Simulation summary

NaLi₂Ta₃O₆ (Cm, No. 8) by r2SCAN+rVV10 (remark: doubtful) -> electron band mass 1.26 m_e
EuRhSi (P4/nmm, No. 129) by HSE06 (remark: doubtful: it relaxed to a cell whose proportions differ from the given one's by over 8%) -> computed bandgap energy 0.00 eV
Cd₅Sn₃Se₈ (R3̄m, No. 166), (0001) in-plane biaxial strain of +3%, no out-of-plane cell relaxation by optPBE-vdW -> density of states N(E) averaged over approximately EF ± 0.4 eV 0.173 states/eV per atom, total energy per atom referenced to zero strain 15.58 meV atom⁻¹, mean in-plane stress σ∥ (positive = tensile) 3.213 GPa
AcTlSe₂ (R3̄m, No. 166) by PBEsol+SOC -> computed lowest direct bandgap 1.579 eV
Hf2IrRh (Fm-3m), on the lattice of Y2IrRh by r2SCAN+D3(BJ)-ATM -> computed bandgap energy 0.00 eV
B₃AlN₃As (Cm, No. 8) by r2SCAN (remark: without LO-TO splitting) -> top zone-centre optical mode 982 1/cm
Ti₃Ru (Immm, No. 71), +2% (001) biaxial strain by r2SCAN (remark: without LO-TO splitting) -> top zone-centre optical mode 274 1/cm
Sb₃Ga₂As₅ (R3m, No. 160) by PBEsol -> mass per unit volume 5.108 g/cm³, mean nearest-neighbor separation 2.556 Å, a-axis length 3.945 Å, lattice parameter c 63.63 Å, avg. NN distance at the Sb site (4 neighbors) 2.875 Å
B1 GaN by PET-OMat-S (machine-learned potential) -> mean phonon thermal conductivity κph at a temperature of 300 K 6.880 W/(m K), average lattice thermal conductivity of the isotopically pure crystal at 300 K 6.910 W/(m K); vs expt.: GaN (P63mc): thermal conductivity = 2 W/(cm K) (approximate)
KTaO₃ (Pm3̄m, No. 221), uniaxially strained by +1% along [111] by PET-OMAD-S (machine-learned potential) -> V/N 12.7 Å3/atom; vs expt.: unstrained KTaO3 (Pm-3m): volume = 12.69 Å³/atom (298 K, diffraction)
Sc₂TeSe (P6̄m2, No. 187) by SG4 -> V/N 22.0 Å3/atom
Pb₄Se₃S₅ (Cm, No. 8) by HSE06 -> enthalpy of mixing ΔH_mix from the Fd3̄m end members PbS₂ and PbSe₂ 1.499 meV atom⁻¹
MoNi2Cu (P4/mmm), on the lattice of MoPt2Cu by r2SCAN -> room-temperature resistivity 21.9 μΩ cm
YIn₂AlN₄ (Cmmm, No. 65), using the ScIn₂AlN₄ cell parameters by HSE06 -> computed lowest direct bandgap 2.025 eV
wurtzite MgTe by M06-HF -> computed bandgap energy 7.51 eV; vs expt.: band gap = 3.49 eV (β, wurtzite, direct)
InAl₄SbAs₄ (Imm2, No. 44), +0.5% (001) biaxial strain by PBEsol (remark: doubtful) -> εs 13.2